DFT results

rocksalt thorium monophosphide
functional: GGA-PBE
net magnetic moment: 0.0 μB per atom

AcTe in Pm-3m, (110) surface
functional: GGA-PBE
surface energy: 0.6 J/m²

GaP doped to 10^18.5 cm⁻³ with zinc, grown at 700 °C in 10^−2 bar of hydrogen with the anion chemical potential a fraction 0.2 of the way from the anion-poor to the anion-rich limit, and subsequently annealed at 500 °C
functional: VASP (PBEsol with hybrid band edges)
log10 of the holes per cm³: 18.22
acceptor level: 0.0451 eV
log10 of the solubility per cm³: 18.41
supersaturation: 0.0199 eV

Mg2Au3PaO6 in P6322
functional: r²SCAN
net magnetic moment: 0.0 μB per atom

Sr3Sb2O3 in P63mc, #186
functional: r²SCAN
formation energy: -2.1 eV per atom

Si–CH2–Si dimer with H3C on the left and OH on the right at −1% applied strain
functional: r²SCAN ΔSCF with a full core hole
O 1s shift: 0.13 eV
Si 2p shift of the left atom: 0.73 eV

MnP-type iridium monosilicide
functional: r²SCAN
net magnetic moment: 0.0 μB per atom

Al2GaCu2 in P-3m1, #164
functional: r²SCAN
formation energy: -0.1 eV per atom

cubic perovskite cesium strontium bromide
functional: r²SCAN
density: 3.60 g/cm³
energy above competing phases: 21 meV/atom
cohesive energy: 3.57 eV/atom

BaRh2B2H in I4mm
functional: r²SCAN
formation energy: -0.6 eV per atom

M'-yttrium tantalate
functional: HSE
calculated least direct gap: 6.10 eV
measured: YTaO4 (C2/c): band gap 5.0 eV (transmittance)

Be2Cu2Rh in P4/mmm, #123
functional: r²SCAN
formation energy: -0.3 eV per atom

InPbO2Cl in I4mm, #107
functional: rev-vdW-DF2
density: 6.98 g/cm³
energy above competing phases: 218 meV/atom

TiNiSi-type SnPdLa
functional: r²SCAN+rVV10
volume: 24 Å³ per atom

−2%-strained In4As3Sb
functional: VASP (HSE06, coarse mesh)
radiative coefficient B: 0.254 10⁻¹⁰ cm³/s
log10 of the direct hole Auger coefficient Cp: -25.78 cm⁶/s
height of the lowest X or L valley: 0.884 eV

Ca3GeO5 in P63mc
functional: r²SCAN
formation energy: -2.9 eV per atom